Benchmark for CeCuSe2 (P21/c)

### Volume
| source | value | notes |
|---|---|---|
| r2SCAN meta-GGA | 22.84 Å³/atom | calculated |
| expt. | 22.62 Å³/atom | diffraction |